According to PET-MAD-S 1.6+D3(BJ) (machine-learned potential), ZnAl2Se4 (zinc aluminum selenide) in I-42m ((110) biaxial strain, ε = -1%) has a lowest ω_opt(Γ) (< 0 if imaginary) of 91.33 1/cm.

At the PBEsol level, TaNO in C2/m (+2.4% biaxial (100) strain at constant perpendicular cell length) (remark: without LO-TO splitting) shows a maximum zone-center phonon frequency (no LO-TO splitting) of 903 1/cm. Measurements on unstrained TaNO (P21/c) find a highest zone-centre phonon of 835 cm⁻¹ (powder, Raman at ambient conditions).

According to PBEsol, MoNiGe2 in P4mm (fixed MoNiCu2 cell) has a bulk resistivity at room temperature of 18.0 uOhm cm.

According to PBE0, ordered Rb0.5Cs0.5IS3 in Pm has a calculated minimum direct band gap of 2.764 eV.